Formula  Space group  System  Theory  Remark  ρ(300 K) [μΩ-cm]  experiment
hexagonal Ag1 Y1 Zn4  P6/mmm  -  DFT (r2SCAN)  -  19.6  -
rhombohedral Mo4 Ta3  R-3m  -  DFT (PBEsol)  -  4.7  -
hexagonal Ge1 La1 Pd1  P6_3/mmc  -  DFT (PBEsol)  doubtful  111.8  -
TiPtAuAg  I-4m2  -  DFT (PBEsol)  -  57.1  -
trigonal B1 Hf1 S1 Ti1  P-3m1  -  DFT (r2SCAN)  -  28.3  -
Nb5MoSn2  P-4m2  -  DFT (r2SCAN)  doubtful  181.9  -
cubic Ti1 W4 Zr1  F-43m  -  DFT (PBEsol)  -  12.4  -
orthorhombic Lu2 Sb1 Zn1  Amm2  -  DFT (r2SCAN)  -  34.1  -
tetragonal Ag1 Cu2 Sn1  I-4m2  -  DFT (PBEsol)  -  7.7  -
trigonal C1 N3 Nb2 V2  P3m1  -  DFT (PBEsol)  -  48.8  -
tetragonal Hf4 Zr1  I4/m  with the lattice vectors of Sc4Zr  DFT (r2SCAN)  -  67.6  -
tetragonal Au1 Cu5 Pt2  I4/mmm  -  DFT (r2SCAN)  -  3.2  -
tetragonal Ga1 Ni2 Si1  P4/mmm  -  DFT (PBEsol)  -  10.3  -
hexagonal Ge1 Pt1 Zr1  P6_3mc  -  DFT (PBEsol)  -  61.1  Ge1 Pt1 Zr1 (Pnma): resistivity 431 μΩ cm (polycrystal, 300 K, four-probe)
Cd2Y  Fd-3m  on the lattice of Mg2Y  DFT (PBEsol)  -  64.3  -
orthorhombic Mo7 W1  Cmmm  -  DFT (r2SCAN)  -  5.8  -
RuNi2Cu  P-6m2  -1.5% uniaxial strain along [1-100]  DFT (PBEsol)  -  8.9  -
hexagonal C1 Hf2 P1  P6_3/mmc  -  DFT (r2SCAN)  -  26.1  -
orthorhombic Co1 Pt1 Si2  Pmc2_1  -  DFT (r2SCAN)  -  25.5  -
ScHfTi2P2  I4mm  -  DFT (r2SCAN)  -  26.2  -
rhombohedral Ag1 Au2 Si1  R-3m  -  DFT (PBEsol)  -  12.9  -
tetragonal Cu1 In1 Ni2  P4/mmm  -  DFT (PBEsol)  -  7.5  -
NbZr3C4  Pmmm  -  DFT (r2SCAN)  -  23.4  -
hexagonal Ge1 N2 Nb4 P1  P-6m2  -  DFT (r2SCAN)  -  49.1  -